First-principles data

## GeNiSi [F-43m, cubic]
PET-OMat-S (machine-learned potential) results
ΔHf: -0.2 eV atom⁻¹

## GeTa2C2Sn [P3m1, trigonal]
DFT-PBEsol results
remark: doubtful: it includes the strain energy of another functional's geometry
ΔHf: 0.4 eV atom⁻¹

## FePd3B4 [Pm, monoclinic]
PET-OMat-S (machine-learned potential) results
ΔHf: -0.1 eV atom⁻¹

## MgCdZn3O5 [R3m, rhombohedral]
DFT (LDA) results
remark: doubtful: it includes the strain energy of another functional's geometry
ΔHf: -1.8 eV atom⁻¹

## Ni3Cu5 [P2/m, monoclinic]
DFT (r2SCAN) results
remark: doubtful: it includes the strain energy of another functional's geometry
ΔHf: 0.1 eV atom⁻¹

## In7AlP6As2 [Pm]
MACE-MPA-0+D3(BJ) (machine-learned potential) results
ΔHf: -0.2 eV atom⁻¹

## Na2ZrMoO6 [R3, rhombohedral]
SCAN results
remark: doubtful: it includes the strain energy of another functional's geometry
ΔHf: -2.7 eV atom⁻¹

## BaSrPb2O6 [P4/mmm, tetragonal]
DFT-PBE results
remark: doubtful: it includes the strain energy of another functional's geometry
ΔHf: -1.5 eV atom⁻¹

## molybdenum ditelluride (MoTe2) [Pa-3, cubic]
SevenNet-l3i5 (machine-learned potential) results
remark: doubtful: it includes the strain energy of another functional's geometry
ΔHf: 0.0 eV atom⁻¹
expt.: MoTe2 (P21/m): formation enthalpy = -84 kJ/mol (powder, 298.15 K, quoted from O'Hare and Hope)

## In3Sn [Pmmn, orthorhombic]
MACE-MPA-0 (machine-learned potential) results
ΔHf: 0.0 eV atom⁻¹

## CsRbSCl6 [P4/nmm, tetragonal]
PET-MAD-S 1.6 (machine-learned potential) results
ΔHf: -1.2 eV atom⁻¹

## MnVS4 [Cmmm, orthorhombic]
MACE-MPA-0 (machine-learned potential) results
ΔHf: -0.6 eV atom⁻¹

## sodium disulfide (NaS) [Pm-3m, cubic]
DFT-PBE results
ΔHf: -0.5 eV atom⁻¹
expt.: Na2S2 (P-62m): formation enthalpy = -94.9 kcal/mol (298 K)

## LiAgCO3 [P1, triclinic], P1 ordered phase, 50% dissimilar pairs
PBEsol+D3 results
remark: doubtful: it relaxed to a cell whose proportions differ from the given one's by over 8%
ΔHf: -1.3 eV atom⁻¹

## IrCo2Ni [P3m1]
MACE-MPA-0 (machine-learned potential) results
ΔHf: 0.1 eV atom⁻¹

## ReSnS2Te2 [P-6m2, hexagonal]
DFT (LDA) results
remark: doubtful: it includes the strain energy of another functional's geometry
ΔHf: -0.1 eV atom⁻¹